ordered Mg$_{0.25}$Hg$_{0.75}$Se$_{0.75}$Te$_{0.25}$ (space group Amm2) was studied in HSE06 hybrid DFT, where its calculated bandgap energy equals 0.4 eV. AgAuGa$_4$La$_4$ (space group Cm) was studied in PET-OMAD-S (machine-learned potential), where its VRH shear modulus G equals 29.05 GPa, its isotropic Young's modulus in the Voigt–Reuss–Hill (VRH) scheme equals 75.43 GPa, its polycrystalline Poisson's ratio ν (Hill average) equals 0.298, its v$_L$ (polycrystal) equals 3.570 km/s, its transverse elastic wave velocity in the polycrystal equals 1.914 km/s and its elastic Debye temperature θ$_D$ equals 221.1 K. AsAuN$_2$Ti$_4$ (space group P$\bar{6}$m2) was studied in r2SCAN meta-GGA, where its volume per atom equals 13 Å3/atom. Hf$_8$W (space group I4/mmm) was studied in r2SCAN meta-GGA, where its E$_f$ equals 0.2 eV per atom. Within DFT (PBEsol), BiLa (space group P4/mmm) is found to have a bulk modulus B of 57 GPa. When BiLa (rock salt (B1), Fm-3m) is measured, the bulk modulus is 52 GPa (powder, high-pressure synchrotron XRD). ordered Zr$_{0.5}$Ti$_{0.5}$S$_{0.5}$Se$_{1.5}$ (space group Pm) (uniaxial [001] strain of +1.5%) was studied in r2SCAN+rVV10 (remark: doubtful: the gap is so narrow that the bands may be crossed or inverted), where its calculated bandgap energy equals 0.1 eV. ordered Ga$_{0.875}$Al$_{0.125}$As$_{0.25}$Sb$_{0.75}$ (space group Pm) was studied in r2SCAN meta-GGA, where its shortest Sb–neighbor distance in the first coordination shell equals 2.606 angstrom and its largest Sb–ligand distance in the first coordination shell equals 2.677 angstrom. Within DFT (PBEsol), Ge$_4$InNi$_3$Y$_2$ (space group P$\bar{4}$m2) (remark: without LO-TO splitting) is found to have a highest-frequency Γ mode without LO–TO splitting of 297 cm⁻¹. Within DFT (PBEsol), Hf$_5$Ir (space group C2/m) is found to have a min. optical phonon freq. at Γ (imag. as negative) of 59.16 cm⁻¹. Within M06-SX, Ag$_3$NO$_3$Se (space group R3c) is found to have a calculated bandgap energy of 2.2 eV. V2MoC2 (space group Cmc21) was studied in r2SCAN meta-GGA, where its calculated bandgap energy equals 0.0 eV. Within HSE06 hybrid DFT, F$_6$InVZn (space group P312) (alternating spin-up and spin-down (0001) planes) is found to have a largest atomic spin magnetic moment of 1.885 Bohr magnetons. Within DFT (PBEsol), AsLuO$_4$ (space group I4$_1$/a) is found to have a volume per atom of 11 Å3/atom. In experiments on AsLuO4 (I41/amd), the volume is 12.53 Å³/atom (diffraction). AlLaO$_6$ScY (space group R3) (uniaxial [11$\bar{2}$0] strain of -0.5%) was studied in PET-MAD-S 1.6+D3(BJ) (machine-learned potential), where its volume per atom equals 12 Å3/atom. BaCa2Pb (space group Cmcm) was studied in MACE-MPA-0 (machine-learned potential) (remark: doubtful: it relaxed to a cell whose proportions differ from the given one's by over 8%), where its volume per atom equals 41 Å3/atom. BiCdSc (space group P4/nmm) was studied in r2SCAN meta-GGA, where its average DOS within approximately ±0.2 eV of the Fermi level equals 0.411 states/eV per atom. Within DFT-LDA, C6H4FNO2 (space group P1) (at 2 GPa) is found to have a volume per atom of 8 Å3/atom. Within PET-OMat-S (machine-learned potential), Si$_2$Zr (space group P6$_4$22) is found to have a c$_{44}$ of 63.18 GPa, a polycrystalline Poisson's ratio ν (Hill average) of 0.237, a v$_L$ (polycrystal) of 6.769 km/s, a transverse elastic wave velocity in the polycrystal of 3.976 km/s and an elastic Debye temperature θ$_D$ of 512.5 K. As measured, Si2Zr (Cmcm) has a Poisson's ratio of 0.22 and a Debye temperature of 678 K. Within PET-OMat-S+D3(BJ) (machine-learned potential), H$_3$LiO$_2$ (space group C2/m) (biaxial ε$_∥$ = +0.75%, (001) plane) is found to have a volume per atom of 7 Å3/atom. Measurements on unstrained H3LiO2 (C2/m) find a volume of 7.59 Å³/atom (diffraction). Within r2SCAN+rVV10, B$_2$Co$_2$LaO$_3$Y$_2$ (space group I4/mmm) is found to have an average DOS within approximately ±0.2 eV of the Fermi level of 0.288 states/eV per atom. CdSSn (space group P3m1) (biaxial ε$_∥$ = +1.2%, (0001) plane) was studied in r2SCAN meta-GGA, where its average DOS within approximately ±0.2 eV of the Fermi level equals 0.311 states/eV per atom, its mean Fermi speed equals 7.021 10⁵ m/s, its E(ε) − E(0) equals 0.797 meV atom⁻¹ and its average in-plane stress (tensile positive) equals 0.518 GPa. Within HSEsol, Br$_2$Cl$_4$CsIrRb (space group I$\bar{4}$m2) is found to have a largest atomic spin magnetic moment of 0.608 Bohr magnetons. C7H3ClN2O2 (space group P-1) was studied in rVV10 (remark: doubtful), where its average electron effective mass equals 7.43 m0. Within MS1, AgAlCuTi (space group F$\bar{4}$3m) (fixed ScAgCuAl cell) is found to have an average DOS within approximately ±0.2 eV of the Fermi level of 0.483 states/eV per atom and a mean Fermi speed of 4.512 10⁵ m/s. Within MACE-MPA-0 (machine-learned potential), pseudobrookite-type O$_5$Sc$_2$Ti (biaxial ε$_∥$ = +0.8%, (001) plane) is found to have a volume per atom of 13 Å3/atom. Nb5C4N (space group R-3m) was studied in MACE-MPA-0 (machine-learned potential) (remark: without LO-TO splitting), where its highest-frequency Γ mode without LO–TO splitting equals 633 cm⁻¹. C$_{10}$H$_{10}$Cl$_2$ZnN$_6$O$_2$ (space group P$\bar{1}$) was studied in rVV10 (remark: doubtful), where its average electron effective mass equals 4.36 m0. Within PET-OMAD-S (machine-learned potential), ordered Hg$_{0.2}$Zn$_{0.8}$S$_{0.4}$Te$_{0.6}$ (space group Cm) is found to have a volume per atom of 25 Å3/atom. Within r2SCAN meta-GGA, AsBaO$_3$ (space group Fm$\bar{3}$m) is found to have an average electron effective mass of 0.25 m0. Within r2SCAN meta-GGA, TiMnCoSn (space group F-43m) is found to have a volume per atom of 14 Å3/atom. Within DFT (PBEsol), CoCrLi$_2$O$_4$ (space group C2/m) (uniaxial [001] strain of +0.5%) is found to have a total magnetic moment per atom of 0.0 μ_B/atom. Pb$_2$Y (space group I4$_1$/amd) was studied in HSE06 hybrid DFT, where its average DOS within approximately ±0.2 eV of the Fermi level equals 0.511 states/eV per atom.